{"compound": "wurtzite BP", "space_group": "P63mc", "system": "-0.8% uniaxial strain along [11-20]", "method": "r2SCAN meta-GGA", "atomic volume [Å3/atom]": 11.6, "experimental value": "unstrained BP (F-43m): volume = 11.68 Å³/atom (diffraction)"}
{"compound": "tetragonal ordered Zr₂Ge₀.₅Si₀.₅", "space_group": "I422, tetragonal", "method": "SG4", "electronic DOS in a window of about ±0.4 eV centered on the Fermi energy [states/eV per atom]": 0.585}
{"compound": "orthorhombic LiAgTe", "space_group": "Cmme, orthorhombic", "method": "AM05", "calculated direct band gap [eV]": 2.373}
{"compound": "trigonal ZrHf₂S₂Se₄", "space_group": "P3m1, trigonal", "method": "r2SCAN+D3(BJ)", "harmonic mean of the directional hole effective masses [m₀]": 0.290}